- Tl3Cu2O4 (C2/c): DFT-r2SCAN valence-band hole effective mass at an angle of 13° to c 1.4 m_e, hole effective mass at 13° from the a* axis 3.0 m_e, hole eff. mass (b direction) 4.6 m_e
- Li2Sc(HPO4)(PO4) (P21): DFT-r2SCAN hole band mass in a direction inclined at 6° to [100] 4.4 m_e, hole eff. mass (b direction) 15 m_e, hole effective mass at 6° from the normal to the ab plane 23 m_e
- titanium sulfide TiS₃ (P2₁/m, monoclinic): r2SCAN+rVV10 hole effective mass along the a axis 0.36 m_e, hole eff. mass (b direction) 0.96 m_e, hole effective mass mh* normal to the (001) plane 29 m_e [lab value: hole mass 0.37 m_e (along a, nano-ARPES)]
- NaNiP₃O₉ (R3, rhombohedral): r2SCAN+U effective mass of holes in the a–b plane 16 m_e, c-axis hole effective mass 24 m_e
- TlPbPO₄ (P2₁/m, monoclinic): r2SCAN+rVV10 valence-band hole effective mass at an angle of 12° to c 1.5 m_e, hole eff. mass (b direction) 1.6 m_e, hole effective mass at 12° from the a* axis 2.7 m_e
- barium cobalt oxide Ba₃Co₂O₈ (R3̄m, rhombohedral): r2SCAN+U effective mass of holes in the a–b plane 4.2 m_e, c-axis hole effective mass 15 m_e
- sodium calcium beryllium chloride NaCaBeCl₅ (C2/c, monoclinic): r2SCAN+rVV10 hole effective mass along the a axis 1.9 m_e, hole eff. mass (b direction) 4.6 m_e, hole effective mass mh* normal to the (001) plane 13 m_e
- MgCdSeS (R3m, rhombohedral): r2SCAN+rVV10 effective mass of holes in the a–b plane 0.58 m_e, c-axis hole effective mass 8.1 m_e
- barium bismuth oxide BaBi₂O₄ (R3̄m, rhombohedral): r2SCAN+rVV10 effective mass of holes in the a–b plane 0.97 m_e
- K3Co2F7 (C2): r2SCAN+U hole eff. mass (b direction) 17 m_e, c-axis hole effective mass 18 m_e
- Ba2GdO3Br (P4/nmm): DFT-r2SCAN effective mass of holes in the a–b plane 1.4 m_e, c-axis hole effective mass 44 m_e
- FeOF (P4₁2₁2, tetragonal): r2SCAN+U effective mass of holes in the a–b plane 6.8 m_e, c-axis hole effective mass 1.4 m_e
- silver copper aluminum oxide Ag₂CuAlO₄ (P2/m, monoclinic): DFT-r2SCAN hole eff. mass (b direction) 0.96 m_e, valence-band hole effective mass at an angle of 10° to c 1.1 m_e, hole effective mass at 10° from the a* axis 7.7 m_e
- cesium vanadium oxide CsVO₃ (Pbcm, orthorhombic): DFT-r2SCAN hole effective mass along the a axis 3.9 m_e, c-axis hole effective mass 16 m_e, hole eff. mass (b direction) 40 m_e
- lanthanum yttrium zirconium oxide LaYZr₂O₇ (Imma, orthorhombic): DFT-r2SCAN hole eff. mass (b direction) 1.3 m_e, hole effective mass along the a axis 2.0 m_e, c-axis hole effective mass 2.3 m_e
- rubidium bismuth neptunium selenide Rb₂BiNpSe₄ (P2/m, monoclinic): r2SCAN+rVV10 hole eff. mass (b direction) 6.7 m_e, valence-band hole effective mass at an angle of 11° to c 38 m_e